Computed values

Ge3Sb4 (space group Fd-3m, no. 227)
functional: PBE
cell volume per atom: 29.4 Å^3/atom

In4As3P (space group P-43m), +0.75% uniaxial strain along [001]
functional: CHGNet 0.3.0 (machine-learned potential)
cell volume per atom: 28.8 Å^3/atom

antifluorite potassium sulphide
functional: WC
cell volume per atom: 32.9 Å^3/atom
expt.: volume 33.65 Å³/atom (diffraction)

CoPt2Ni (space group P3m1), +1.5% biaxial strain in the (0001) plane
functional: EAM (force field)
cell volume per atom: 13.1 Å^3/atom

W3C (tritungsten carbide) (space group Pnma, no. 62), -2.4% equibiaxial strain in (010)
functional: LDA
cell volume per atom: 12.4 Å^3/atom

InAs (indium arsenide) (space group Pa-3, no. 205)
functional: revPBE
cell volume per atom: 28.1 Å^3/atom
expt.: InAs (F-43m): volume 27.79 Å³/atom (diffraction)

AgPd2AuIn2 (space group P3m1, no. 156)
functional: PBEsol
cell volume per atom: 17.1 Å^3/atom

NiPS3 (nickel phosphorus trisulfide) (space group C2/m, no. 12), +1% equibiaxial strain in (001)
functional: PET-OMat-S+D3(BJ) (machine-learned potential)
cell volume per atom: 18.1 Å^3/atom